Calculated properties

## ZnSb2O6 (P-31m)
DFT-r2SCAN results
computed electronic band gap: 2.3 eV
expt.: ZnSb2O6 (P42/mnm): band gap 3.35 eV (powder, UV-vis diffuse reflectance)